According to rVV10, C6H4S4 in P21/c (at 4.5 GPa) (remark: doubtful) has an electron effective mass of 1.12 m0.
At the DFT (PBEsol) level, ZnHgSSe in P3m1 (remark: doubtful: the gap is so narrow that the bands may be inverted) shows a hole effective mass mh* harmonically averaged over directions of 0.081 m0.
According to PET-OMat-S (machine-learned potential), indium antimonide (InSb) in Cmcm has a mean atomic volume of 29.4 Å3/atom. Experimentally, InSb (F-43m) has a volume of 33.98 Å³/atom (diffraction).
According to DFT (PBEsol), Na2VS2F in C2/m (at 8 GPa) has a lattice parameter a of 5.610 angstrom, a b of 3.226 angstrom, a c lattice constant of 9.113 angstrom, a ρ of 3.625 g/cc, a mean distance to the closest neighbouring atom of 2.292 angstrom and a min. F–1NN distance of 2.244 angstrom.
At the OFR2 level, BaCa2NP in P4/mmm shows an enthalpy of formation of -0.95 eV atom⁻¹.
According to DFT (LDA), TiSb4 in Ibam has a calculated band gap of 0.00 eV.
According to DFT (PBEsol), CoAg2Al2 in R3m (non-spin-polarized) has a near-Fermi-level density of states (DOS, window half-width ≈ 0.4 eV) of 0.667 states/eV per atom and a ΔE vs. the FM-initialized calculation of 45.69 meV per Co atom.
At the DFT (LDA) level, SnMo3S6Te2 in P3m1 shows a calculated band gap of 0.00 eV.
At the DFT (r2SCAN) level, Zr3ZnIn2 in P4/mmm shows a C33 of 148.1 GPa, a C44 of 75.64 GPa, a Poisson's ratio (Voigt–Reuss–Hill average) of 0.295, a polycrystalline longitudinal elastic wave velocity vl of 4.718 km/s, a S-wave velocity of the polycrystalline material of 2.544 km/s and a Debye temperature from elastic constants of 308.4 K.
According to hybrid DFT (HSE06), BaHfAs2O8 in P-3m1 has a lowest photon energy hν with α ≥ 10 μm⁻¹ of 6.944 eV, a R(589 nm) of 7.003 %, a n at 589 nm of 1.720, a k (589 nm) of 0.000, a n at 193 nm of 2.098 and a k (193 nm) of 0.011.
At the WC level, Mg2Hg3Se5 in I-4m2 shows a mean atomic volume of 27.5 Å3/atom.
At the rVV10 level, C2HCl5 in Pnma (at 1 GPa) shows a hole effective mass mh* harmonically averaged over directions of 2.639 m0.